Computed values

Ba4RhAsBrCl in P2/m, uniaxial [010] strain of +2%
functional: r²SCAN
remark: without LO-TO splitting
maximum zone-center phonon frequency (no LO-TO splitting): 150 cm⁻¹

KSbTe2 in R-3m
functional: MVS
calculated minimum vertical band gap: 1.855 eV

Zr2PtSi2 in Immm
functional: r2SCAN+SOC
mean density of states in a window of roughly ±0.4 eV centred on EF: 0.510 states/eV per atom

ordered Ga0.75Al0.25As0.25Sb0.75 in Cm
functional: r²SCAN
E_form: -0.3 eV per atom

r-BN in R3m, -1% biaxial strain in the (0001) plane
functional: HSE
calculated Eg: 5.4 eV
observed: unstrained BN (3-layer polytype, R3m): optical gap 5.95 eV (8 K, micro-photoluminescence)

Sr2YLaIr in P4/mmm
functional: BLYP
min. optical phonon freq. at Γ (imag. as negative): 38.23 cm⁻¹

CaCuGa2Si in Imm2
functional: rSCAN
remark: doubtful: it includes the strain energy of another functional's geometry
E_form: -0.4 eV per atom

ordered In0.2Ga0.8P0.6As0.4 in I-4m2
functional: GGA-PBEsol
remark: without LO-TO splitting
maximum zone-center phonon frequency (no LO-TO splitting): 360 cm⁻¹

Ba2ZnSeO6 in Fm-3m, -1.2% biaxial strain in the (001) plane
functional: B1WC
calculated minimum vertical band gap: 1.250 eV
strain energy: 1.910 meV atom⁻¹
half-trace of the in-plane stress tensor (compression negative): -2.048 GPa

Te4Sb3AsSe2 in Cm
functional: r2SCAN+D3(BJ)
conduction-band effective mass: 0.51 m0

Ru4Al3Ge in P4/mmm
functional: AM05
mean density of states in a window of roughly ±0.2 eV centred on EF: 0.710 states/eV per atom

Rb2H2Se in C2/c
functional: GGA-PBEsol
bulk modulus K: 16 GPa

KLaIn2I6 in R3
functional: GGA-PBEsol
bulk modulus K: 11 GPa

MgRh2Al in P4/mmm
functional: r²SCAN
mean density of states in a window of roughly ±0.2 eV centred on EF: 0.277 states/eV per atom
Fermi-surface average of vF: 7.780 10⁵ m/s
orientationally averaged unscreened plasma frequency: 6.107 eV
ab-plane unscreened plasma frequency: 6.228 eV
c-axis Drude plasma frequency: 5.857 eV
product of resistivity and electron mean free path, averaged over directions: 11.62 10⁻¹⁶ Ω m²

ordered Zr3Se1.5S0.5 in Amm2
functional: r2SCAN+D3(BJ)
theoretical density: 6.494 g/cm^3
mean nearest-neighbour (NN) spacing: 2.705 angstrom
a-axis length: 5.090 angstrom
lattice constant b: 5.090 angstrom
unit-cell edge length c: 16.11 angstrom
average distance d_avg from Se to the 5 nearest atoms: 2.744 angstrom

Pb4CdSTe4 in R-3m, P = 4 GPa
functional: HSE
calculated minimum vertical band gap: 0.935 eV

MgZrIrCu in F-43m
functional: rMGGAC
mean density of states in a window of roughly ±0.2 eV centred on EF: 0.606 states/eV per atom
Fermi-surface average of vF: 4.377 10⁵ m/s

AuZnAl4 in I41/amd
functional: SevenNet-0 (machine-learned potential)
min. optical phonon freq. at Γ (imag. as negative): 65.16 cm⁻¹

Li3TaTe4 in P-43m
functional: CAM-B3LYP
calculated minimum vertical band gap: 5.416 eV

Pb2CrSbO6 in C2/m
functional: GGA-PBEsol
net magnetization: 0.3 μB per atom

ordered Cu5Sn0.5Ge0.5 in C2/m, P = 1.5 GPa
functional: SG4
mean density of states in a window of roughly ±0.4 eV centred on EF: 0.289 states/eV per atom

MgScPdNi in F-43m
functional: r2SCAN+rVV10
E_form: -0.5 eV per atom

HgGa4Sb4Te in R3m
functional: PET-OMat-S (machine-learned potential)
elastic stiffness c44: 21.30 GPa
ν (Hill average): 0.252
aggregate compressional wave velocity VP: 3.524 km s⁻¹
transverse elastic wave velocity in the polycrystal: 2.028 km s⁻¹
Debye temperature ΘD from the average sound velocity: 212.8 K

Gd3ScC in Pm-3m
functional: HSE
calculated Eg: 0.0 eV